Simulation summary

At the r2SCAN level, Au3Al2 (space group I4/mmm, No. 139) shows a volume of 16 Å³/atom.
According to r2SCAN, Ba2LaNbO6 (space group C2/m) (+1% uniaxial strain along [100]) has a volume of 16 Å³/atom. Experiment gives unstrained Ba2LaNbO6 (C2/m) a volume of 15.61 Å³/atom (300 K, diffraction).
According to PET-OMat-S (machine-learned potential), BaPt2As (space group I-42d, No. 122) has a volume of 29 Å³/atom.
According to PET-OMat-S (machine-learned potential), MoW2 (space group Cmme, No. 67) has a volume of 16 Å³/atom.
According to PET-OMat-S (machine-learned potential), NbAuAl2 (space group P4/mmm) (+2% biaxial strain in the (100) plane) has a volume of 17 Å³/atom.
According to PBEsol, MgIr2Ga (space group P4/mmm, No. 123) has a volume of 14 Å³/atom.
At the HISS+SOC level, Mg2Ir3Sb (space group P-3m1, No. 164) shows a volume of 15 Å³/atom.
At the SCAN+rVV10 level, ZrRuAl2 (space group F-43m) shows a volume of 16 Å³/atom.
At the r2SCAN-L level, BaMgPd2Al2 (space group P-3m1) shows a volume of 22 Å³/atom.
According to PBEsol, Ti2Ge (space group P6_3/mmc, No. 194) has a volume of 15 Å³/atom.
At the PBEsol level, Ta2CoAl3 (space group R-3m) shows a volume of 14 Å³/atom.
According to vdW-DF3-opt1, ZrSn2O6 (space group P-31m, No. 162) has a volume of 12 Å³/atom.
According to PBEsol, NbCo5 (space group F-43m, No. 216) (at 6 GPa) has a volume of 11 Å³/atom.
At the PET-OMat-S (machine-learned potential) level, TaCuSe2 (space group P6_3mc, No. 186) shows a volume of 19 Å³/atom.
According to PET-OMAD-S (machine-learned potential), ScAu4Zn3 (space group P4/mmm, No. 123) has a volume of 16 Å³/atom.
At the HSE06 level, Ru2CuAl3 (space group Cmmm, No. 65) (at 5 GPa) shows a volume of 13 Å³/atom.
According to r2SCAN, Pd3CuZn2 (space group P4/mmm) has a volume of 14 Å³/atom.
According to HSE06, TaAgCu4 (space group F-43m, No. 216) has a volume of 13 Å³/atom.
According to MACE-MPA-0 (machine-learned potential), Mo2TaW2N5 (space group P3m1, No. 156) has a volume of 10 Å³/atom.
At the PBEsol level, GaGeSb (space group R-3m, No. 166) shows a volume of 27 Å³/atom.
At the r2SCAN level, bcc vanadium (under uniaxial strain of -1.5% in the [111] direction) shows a volume of 13 Å³/atom. Experimentally, unstrained V (Im-3m) has a volume of 13.85 Å³/atom (300 K, diffraction).
At the SevenNet-0 (machine-learned potential) level, MgZn4Se2STe2 (space group Cm, No. 8) shows a volume of 26 Å³/atom.
According to PET-OMat-S (machine-learned potential), SrNiSi (space group P4/nmm, No. 129) has a volume of 24 Å³/atom.
According to HSE06, Ga2Al2P3Sb (space group C2, No. 5) has a volume of 22 Å³/atom.
At the LDA level, zinc germanate (space group I-42m, No. 121) shows a volume of 13 Å³/atom. Experimentally, Zn2GeO4 (R-3) has a volume of 13.41 Å³/atom (diffraction).
According to PBEsol, KTlSi (space group P-6m2, No. 187) has a volume of 32 Å³/atom.
According to PBEsol, Sn4Si3Ge (space group Cm, No. 8) has a volume of 27 Å³/atom.
At the HSE06 level, AlB2N3 (space group P-4m2) (at 1.5 GPa) shows a volume of 7 Å³/atom.
At the PBEsol level, CsNaPH (space group P3m1) (at 2 GPa) shows a volume of 24 Å³/atom.
At the vdW-DF3-opt2 level, NbAu3 (space group P4/mmm) shows a volume of 17 Å³/atom.
At the r2SCAN level, Ce2NBi (space group P4/nmm, No. 129) shows a volume of 26 Å³/atom.
At the PBEsol level, Sr3In2O5Se (space group P4/mmm, No. 123) shows a volume of 17 Å³/atom.